compound; space group; system; functional; remark; result; experiment
Al4P3As; #38; neutral missing P atom (VP) (site 2 of 2), -1.2% biaxial (001) strain, 32-atom supercell, elemental reference states; SCAN; doubtful: it includes the strain energy of another functional's geometry; ΔE_f 4.40 eV; -
zinc blende gallium arsenide; #216; -; GFN1-xTB (tight binding); -; average volume per atom 24.1 Å³/atom; volume = 22.59 Å³/atom (diffraction)
zirconium scandium nitride (ZrSc7N8); #225; -; MACE-MPA-0 (machine-learned potential); -; ΔH_f -1.97 eV per atom; -
zirconium titanium silicide (ZrTiSi4); #38; (010) surface, d_slab = 7.1 Å; DFT-LDA; -; electron work function 4.57 eV; -
WMoSe2Te2; P-6m2; S substituting for Te, 1 in 8; rev-vdW-DF2; -; "lattice parameter a 3.387 Å; c-axis lattice parameter 13.60 Å; average nearest-neighbor distance at the 3-coordinate dopant site 2.404 Å; relative change in volume per atom -1.528 %"; -
ZnO; F-43m; (110) surface, 9.7 Å film; HSE06@PBE; -; calculated band gap 2.78 eV; bulk ZnO (zinc blende, F-43m): band gap = 3.27 eV
intermetallic CoAg; #187; (11-20) surface, d_slab = 4.1 Å; DFT (PBE); -; magnetization M 0.92 μ_B/atom; -
platinum nickel silicide (Pt3NiSi4); #26; -; MACE-MPA-0 (machine-learned potential); -; average volume per atom 14.5 Å³/atom; -
intermetallic CoIr; #129; substitutional Mn impurity at the Ir site (MnIr) (next to 4 Co and 8 Ir), 12.5% Mn-doped; DFT (PBE); -; "lattice parameter a 2.685 Å; c-axis lattice parameter 14.09 Å; average nearest-neighbor distance at the 12-coordinate dopant site 2.664 Å; relative change in volume per atom -1.055 %"; -
GaAlNP; P3m1; neutral Ga-on-P antisite (next to 3 Al and 1 Ga), under +0.8% of biaxial strain in the (0001) plane, 32-atom cell, from the pure elements; vdW-DF; doubtful: it includes the strain energy of another functional's geometry; ΔE_f 2.68 eV; -
PtPdSi; I-4m2; (100) surface, 10.1 Å film; DFT (PBEsol); -; DOS within ~0.2 eV of E_F 0.341 states/eV per atom; -
CoCu; C2/m; (100) surface, 14.4 Å film; DFT (PBE); -; electron work function 4.88 eV; -
Hf3SiO8; #71; -; LAK; -; hole effective mass m_h* harmonically averaged over directions 1.736 m_e; -
In5P4As; #160; substitutional Sn impurity at the P site (SnP) (site 4 of 4), 25% Sn-doped; DFT (PBEsol); -; "lattice parameter a 4.208 Å; c-axis lattice parameter 53.86 Å; average nearest-neighbor distance at the 4-coordinate dopant site 2.824 Å; relative change in volume per atom 6.091 %"; -
intermetallic Zr4PtZn; #12; (100) surface, d_slab = 16.1 Å; DFT-LDA; doubtful: the cell's symmetry or starting geometry may have kept it from a lower structure; surface energy σ 2.26 J/m2; -
half-Heusler TiNiSn; F-43m; neutral Sn vacancy, 24-atom cell, from the pure elements; PET-OMat-S (machine-learned potential); -; ΔE_f 4.35 eV; -